Calculated properties

Crystal; Symmetry; System; Functional; Remark; IP [eV]; measured
silicon dioxide (SiO2); -; film with its surfaces parallel to the (010) planes, roughly 9 angstroms thick; HSE06; -; 7.7; -
tetragonal germanium oxide; -; (0 0 1) facet, film thickness 4.3 Å; PBEsol+D3(BJ); -; 6.9; -
AlB5N6; Cm; freestanding sheet, thickness of 2 layers; LDA; doubtful; 5.9; -
wurtzite zinc(II) oxide; P6_3mc; (10-10) facet, film thickness 8.5 Å; LDA; -; 6.2; ionisation energy = 7.82 eV ((10-10) face)
BN; P-6m2; sheet, 2 layers; HSE06; doubtful; 6.6; -
copper indium selenide (CuInSe2); Pmn2_1; (1 0 0) facet, film thickness 8.3 Å; HSE06; -; 5.6; CuInSe2 (I-42d): ionisation energy = 5.65 eV (single crystal, (011) face, photoelectron spectroscopy)
wurtzite indium(III) arsenide; -; (10-10) facet, film thickness 14.9 Å; RPBE; -; 4.7; InAs (F-43m): ionisation energy = 5.3 eV (photoemission threshold)
ZB gallium(III) arsenide; -; (1 1 0) facet, film thickness 16.1 Å; HSEsol; -; 5.4; ionisation energy = 5.5 eV (zinc blende, single crystal, (110) face, cleaved in UHV)
zinc-blende gallium(III) nitride; F-43m; (1 1 0) facet, film thickness 11.3 Å; PBEsol+D3(BJ); -; 5.8; "GaN (P63mc): ionisation energy = 7.5 eV (p-type; sum of electron affinity and band gap)"
arsenic(III) selenide (As2Se3); C2/m; freestanding sheet, thickness of 2 layers; LDA; -; 5.1; -
Zn5S2Se2Te; Imm2; (1 0 0) facet, film thickness 4.0 Å; PBEsol; -; 5.2; -
La2SO6; C2/c; (0 0 1) facet, film thickness 8.1 Å; PBE; -; 5.0; -
2H-WSSe; -; freestanding sheet, 1L nanosheet; AM05; doubtful; 5.7; -
hafnium zirconate (HfZrO4); P2_1/m; (0 1 0) facet, film thickness 3.6 Å; HSE06@PBE; -; 7.4; -
Ga2NAs; P3m1; (11-20) facet, film thickness 3.6 Å; PBEsol; -; 5.3; -
iridarsenite (iridium diarsenide); -; (0 1 0) facet, film thickness 6.1 Å; PBE; -; 5.0; -
2H-germanium; -; (10-11) facet, hydrogen-terminated film, 7.7 Å thick; PBEsol; -; 4.5; -
hafnium dioxide (HfO2); P4_2/nmc; (1 0 0) facet, film thickness 7.1 Å; revPBE; -; 5.5; -
Pt4SeS7; P3m1; sheet, 2 layers; r2SCAN+D3(BJ); doubtful; 6.0; -
BAs; -; Ge substituting for B in a sheet, 1 in 16; PBE; doubtful; 4.9; -
rutile stannic oxide; -; (0 0 1) facet, film thickness 8.0 Å; r²SCAN; -; 6.7; SnO2 (P42/mnm): ionisation energy = 7.9 eV (valence band maximum relative to vacuum)
collapsed tetragonal calcium iron arsenide; I4/mmm; (1 0 1) facet, film thickness 3.7 Å; PBE; doubtful; 4.7; -
aluminium oxide (Al2O3); P3_121; (0001) facet, film thickness 5.5 Å; LDA; -; 7.2; -
β-digallium triselenide; -; (0 1 0) facet, film thickness 18.0 Å; LDA; -; 5.6; -